Simulation summary

Task: estimate the HSE result for Na₇Lu₈AuS₁₆ in Cm (spin-restricted).
Answer: E_form -1.9 eV atom⁻¹

Task: estimate the r2SCANh result for ordered Sc₀.₀₆₂₅Ga₀.₉₃₇₅N in P3m1.
Answer: average volume per atom 11 Å^3/atom

Task: estimate the a hydrogen-like model (on r2SCAN's band mass) result for Sn replacing Ga in monoclinic gallium oxide (remark: a hydrogen-like estimate).
Answer: donor level below the CBM 0.03 eV and energy separation between the deepest defect level and the nearest band edge 0.03 eV

Task: estimate the r2SCAN+rVV10 result for the (112) surface of Pa3Al in I4/mmm.
Answer: work function φ 3.7 eV

Task: estimate the an independent-particle absorption spectrum (r2SCAN, shifted to HSE06's gap) result for β-Li3PO4 in Pmn21 (gap: HSE06, wavelength: 589, thickness: 500).
Answer: calculated energy of the absorption threshold above the fundamental gap 0.76 eV, polarization anisotropy of the absorption onset 0.09 eV, α(589 nm) 0.00 per μm, theoretical maximum solar cell efficiency for a film 500 nm thick 0.0 %, optical constant n at 589 nm 1.57 and 589 nm birefringence 0.003
Experimentally, it has a refractive index of 1.567 (at 589 nm, greatest principal value, optical mineralogy).

Task: estimate the r²SCAN result for TiSi₃₁ in I-43m.
Answer: magnetic moment per atom 0.0 μ_B/atom

Task: estimate the r2SCAN+rVV10 result for the LaRhIn₂ (021) surface in Cmcm.
Answer: work function φ 3.6 eV

Q: What does r²SCAN give for Sr₂CuO₂Br in R-3m?
A: The shear modulus μ is 20 GPa and the Young's modulus (Y) is 54 GPa.

Task: estimate the r2SCAN+rVV10 result for omega-tungsten diboride.
Answer: magnetic moment per atom 0.0 μ_B/atom

Q: What does r2SCAN+rVV10 give for LaOs2B2 in Fddd?
A: The bulk modulus is 202 GPa, the shear modulus μ is 67 GPa and the Young's modulus (Y) is 180 GPa.

Q: What does r²SCAN give for CeMg₂Si₂ in P4/mmm?
A: The magnetic moment per atom is 0.0 μ_B/atom.

Task: estimate the r2SCAN+rVV10 result for the antiperovskite La₃InO (111) surface in Pm-3m.
Answer: specific surface energy 1.2 J/m²

Task: estimate the r²SCAN result for Ga₂₇As₂₆S in F-43m.
Answer: density ρ 5.20 g/cm3, energy above the convex hull of competing phases 23 meV/atom, E_coh 3.30 eV atom⁻¹ and Fermi-level density of states 0.08 per eV per atom

Q: What does r²SCAN give for the YMg₂Si₂ (111) surface in P4/mmm?
A: The specific surface energy is 0.9 J/m².

Q: What does HSE give for wurtzite aluminum nitride?
A: The calculated smallest direct band-gap energy E_g,dir is 5.62 eV.
In experiments on it, the band gap is 6.2 eV (2H, 300 K).

Task: estimate the r2SCAN+rVV10 result for YGeI in P-3m1.
Answer: E_form -1.1 eV atom⁻¹

Task: estimate the HSE result for HfSi₃₁ in I-43m.
Answer: E_form 0.1 eV atom⁻¹

Task: estimate the HSE result for Na₇Lu₈PdS₁₆ in C2/m.
Answer: magnetic moment per atom 0.0 μ_B/atom

Task: estimate the r2SCAN+rVV10 result for BaGaSiH in P3m1.
Answer: E_form -0.6 eV atom⁻¹

Q: What does G0W0@r2SCAN give for M'-yttrium tantalate?
A: The smallest direct energy gap from single-shot GW with r²SCAN orbitals and eigenvalues is 6.71 eV and the energy difference between the lowest direct and fundamental quasiparticle gaps (G₀W₀, r²SCAN starting point) is 0.42 eV.
In experiments on YTaO4 (C2/c), the band gap is 5.0 eV (transmittance).

Q: What does r²SCAN give for rock-salt calcium sulfide in Fm-3m?
A: The average volume per atom is 23 Å^3/atom.
When CaS (Fm-3m) is measured, the volume is 23.03 Å³/atom (diffraction).

Q: What does r²SCAN give for the LiSc₂Re (111) surface in Fm-3m?
A: The work function φ is 3.1 eV.

Q: What does r2SCAN+rVV10 give for LaSiBr in P-3m1?
A: The density ρ is 4.97 g/cm3, the energy above the convex hull of competing phases is -3 meV/atom, the E_coh is 5.00 eV atom⁻¹ and the Fermi-level density of states is 0.28 per eV per atom.

Task: estimate the r²SCAN result for CeMg₂Ga₂ in P4/mmm.
Answer: largest atom-resolved magnetic moment 1.00 Bohr magnetons, magnetization 0.00 T, modulus of the electron spin polarization P(E_F) 0.0 % and energy by which FM order is favored over the best competing order -8 meV per magnetic atom

Q: What does r²SCAN give for Zr₂Ir₂Cd in Immm?
A: The average volume per atom is 19 Å^3/atom.

Task: estimate the r2SCAN+rVV10 result for Y3Os8B6 in Fmmm.
Answer: magnetic moment per atom 0.0 μ_B/atom

Q: What does r²SCAN give for the (331) surface of ScAu2In in Fm-3m?
A: The specific surface energy is 1.1 J/m².

Task: estimate the r²SCAN result for Ga₂₇As₂₆Te in F-43m.
Answer: average volume per atom 23 Å^3/atom

Q: What does r²SCAN give for RhCu₂₆ in Fm-3m?
A: The magnetic moment per atom is 0.0 μ_B/atom.

Q: What does r²SCAN give for FeSi₃₁ in I-43m?
A: The shear modulus μ is 64 GPa and the Young's modulus (Y) is 157 GPa.

Task: estimate the r2SCAN+rVV10 result for the AlB2-type zirconium diboride (10-12) surface in P6/mmm.
Answer: specific surface energy 3.8 J/m²

Task: estimate the r2SCAN+rVV10 result for the Sr₂CuO₂Cl (10-14) surface in R-3m.
Answer: ionization energy 3.7 eV